Q: What does GGA-PBEsol give for SbBN2 (R3m)?
A: The formation energy is 0.25 eV/atom.

Q: What does LDA give for IrNiGeSi (Pmc2_1, orthorhombic) (under uniaxial strain of +2.4% in the [001] direction)?
A: The density of states within about 0.2 eV of the Fermi level is 0.368 states/eV per atom and the uniaxial stress, positive in tension is 4.159 GPa.

Task: estimate the GGA-PBE result for MgZn3O4 (Cm, monoclinic) (under uniaxial strain of +0.5% in the [001] direction).
Answer: volume 12.3 Å³/atom

Task: estimate the rev-vdW-DF2 result for ScB3N4 (C2/m).
Answer: formation energy -1.12 eV/atom

Task: estimate the MACE-MPA-0 (machine-learned potential) result for NaAuC2N2 (R-3).
Answer: volume 18.5 Å³/atom

Task: estimate the r²SCAN result for Zr2TiPtSi4 (Pm, monoclinic) (-3% (001) biaxial strain).
Answer: lattice constant a 4.885 Å, lattice constant b 3.605 Å, lattice constant c 7.465 Å, density 6.792 g/cm³, mean distance to the nearest neighbour 2.460 Å and shortest distance from Ti to its first shell of neighbours 2.646 Å

Task: estimate the MACE-MPA-0 (machine-learned potential) result for Al2NbRu3 (P4/mmm, tetragonal) (remark: without LO-TO splitting).
Answer: highest zone-center phonon frequency 346 cm-1

Q: What does LDA give for dicopper tin trisulfide (Cu2SnS3) (Cc, monoclinic)?
A: The shortest distance from Sn to its first shell of neighbours is 2.401 Å and the longest distance from Sn to its first shell of neighbours is 2.501 Å.

Q: What does GFN1-xTB (tight binding) give for InGaAlP3 (Cm, monoclinic) (under biaxial strain of +1.6% in the (100) plane, other dimensions fixed)?
A: The energy relative to the unstrained cell is 5.902 meV/atom and the mean in-plane stress, positive in tension is 2.485 GPa.

Q: What does GGA-PBEsol give for ScGaAl2N4 (P3m1, trigonal)?
A: The volume is 11.6 Å³/atom.

Q: What does MACE-MPA-0 (machine-learned potential) give for SrHgPI (Pmm2, orthorhombic)?
A: The formation energy is -0.75 eV/atom.

Q: What does r²SCAN give for PbSnSTe (P4/mmm, tetragonal)?
A: The volume is 29.8 Å³/atom.

Q: What does r²SCAN give for WAl2 (Cmmm, orthorhombic) (cell parameters taken from TiAl2)?
A: The density of states within about 0.2 eV of the Fermi level is 0.672 states/eV per atom.

Task: estimate the GGA-PBEsol result for ScYAl2O6 (P4/mmm).
Answer: mean electron effective mass 0.66 m_e

Task: estimate the HSE result for CrAlO2Cl2 (Pmm2, orthorhombic) (under uniaxial strain of -1.5% in the [010] direction).
Answer: net magnetic moment 0.50 μB/atom

Task: estimate the LDA result for a nanosheet of HfNbS4 (biaxial in-plane strain ε = -2%).
Answer: work function 5.66 eV

Q: What does HSE give for a nanosheet of indium monosulfide (InS) (uniaxially strained by -2.4% along a shortest lattice vector)?
A: The electron affinity is 3.98 eV.

Q: What does GGA-PBE give for gallium nitride (GaN) (P-6m2, hexagonal)?
A: The density is 6.711 g/cm³, the mean distance to the nearest neighbour is 2.185 Å, the lattice constant a is 2.984 Å, the lattice constant c is 2.686 Å and the shortest distance from Ga to another atom is 2.185 Å.
Experiment gives GaN (hexagonal, P63mc) a density of 6.1 g/cm³ (293 K).

Task: estimate the HSE06@PBE result for CdMg2ZnO4 (Pm).
Answer: theoretical smallest direct gap 2.965 eV

Q: What does r2SCAN+D3(BJ) give for aluminum antimonide (AlSb)?
A: The Poisson's ratio (Hill average) is 0.263, the Vickers hardness (empirical estimate) is 4.925 GPa, the longitudinal speed of sound in a polycrystal is 4.888 km/s, the transverse speed of sound in a polycrystal is 2.774 km/s and the elastic Debye temperature is 298.4 K.
When it is measured, the Poisson's ratio is 0.268 (isotropic average of measured elastic constants), the Knoop hardness is 4 GPa, the longitudinal speed of sound is 4.91 km/s, the transverse speed of sound is 2.84 km/s and the Debye temperature is 295.4 K (zincblende, from elastic constants, referred to 0 K).

Q: What does GGA-PBEsol give for BaAuInAs2 (P3m1, trigonal) (uniaxial strain ∥ [0001]: +3%, transverse dimensions constant) (remark: without LO-TO splitting)?
A: The highest zone-center phonon frequency is 189 cm-1.

Q: What does GGA-PBE give for CdMnAsCl (R3m, rhombohedral) (under biaxial strain of +2% in the (10-10) plane, other dimensions fixed) (remark: not the ground state)?
A: The mean distance to the nearest neighbour is 2.569 Å, the shortest distance from Mn to its first shell of neighbours is 2.535 Å and the longest distance from Mn to its first shell of neighbours is 2.610 Å.

Task: estimate the GGA-PBE result for TiIr3Si3Ge (Pm, monoclinic).
Answer: formation energy -0.57 eV/atom

Q: What does LDA give for In3Ga2AlP6 (Cm) (+1.5% biaxial strain in the (001) plane)?
A: The longest distance from Al to its first shell of neighbours is 2.431 Å and the strain normal to the (001) plane is -1.453 %.

Task: estimate the GGA-PBEsol result for rock-salt silver chloride (cell parameters taken from NaCl).
Answer: theoretical smallest direct gap 2.767 eV
Experiment gives unstrained AgCl (Fm-3m) a smallest direct gap of 5.1 eV (roughly, at an unstated temperature, from the absorption edge).

Q: What does CHGNet 0.3.0 (machine-learned potential) give for HfVO4 (I-4m2, tetragonal) (relaxed from F222)?
A: The volume is 12.9 Å³/atom.

Q: What does AM05 give for HfZrVN3 (P3m1, trigonal) (remark: doubtful: it includes the strain energy of another functional's geometry)?
A: The formation energy is -1.75 eV/atom.

Q: What does GGA-PBE give for PtSn2 (Fm-3m, cubic) (cell parameters taken from PtGa2)?
A: The elastic constant C44 is 22.06 GPa, the Poisson's ratio (Hill average) is 0.456, the longitudinal speed of sound in a polycrystal is 5.052 km/s, the transverse speed of sound in a polycrystal is 1.436 km/s and the elastic Debye temperature is 185.7 K.

Task: estimate the HSE06@PBE result for Al4Te2SeS (P3m1, trigonal) (under uniaxial strain of +1% in the [1-100] direction).
Answer: theoretical band gap 1.48 eV

Q: What does HSE06@PBE give for MgCdZn2Se4 (P3m1, trigonal) (cell parameters taken from MgCdZn2S4)?
A: The theoretical band gap is 2.20 eV.

Task: estimate the PW91 result for rock-salt scandium nitride (Fm-3m, cubic) (uniaxial strain ∥ [001]: +1.5%, transverse dimensions constant).
Answer: density of states within about 0.2 eV of the Fermi level 0.021 states/eV per atom

Task: estimate the MACE-MPA-0 (machine-learned potential) result for Pb2SnTiO6 (P4mm, tetragonal) (remark: without LO-TO splitting).
Answer: highest zone-center phonon frequency 740 cm-1